Computed values

[vdW-DF3-opt1] cubic sodium antimonide, uniaxial strain ∥ [001]: +1%, transverse dimensions constant: energy relative to the unstrained cell = 0.205 meV/atom, uniaxial stress, positive in tension = 0.270 GPa
[MACE-MPA-0 (machine-learned potential)] Be3Zn3TeSe5 (Cm): volume = 21.5 Å³ per atom
[Stillinger-Weber (force field)] Cd3Zn3S2Se4 (P3m1): elastic constant C44 = 30.61 GPa, Poisson's ratio (Hill average) = 0.278, longitudinal speed of sound in a polycrystal = 4.611 km/s, transverse speed of sound in a polycrystal = 2.558 km/s, elastic Debye temperature = 293.4 K
[LDA] SrAgO2 (P4/mmm): density of states within about 0.2 eV of the Fermi level = 0.163 states/eV per atom, mean Fermi velocity = 7.889 10⁵ m/s, shear modulus (Hill average) = 62.92 GPa, Young's modulus (Hill average) = 160.6 GPa, elastic constant C11 = 324.4 GPa, elastic constant C12 = 124.1 GPa
[TASK] Sc2Te3 (R-3): hole mass (harmonic mean over directions) = 0.252 m_e
[LDA] V3B2 (#127): volume = 9.4 Å³ per atom [expt.: volume 10.02 Å³/atom (diffraction)]
[PBEsol] InGaAlVAs4 (Pm): bulk modulus = 66 GPa
[r²SCAN] K2HOCl (#11): energy of formation = -1.75 eV per atom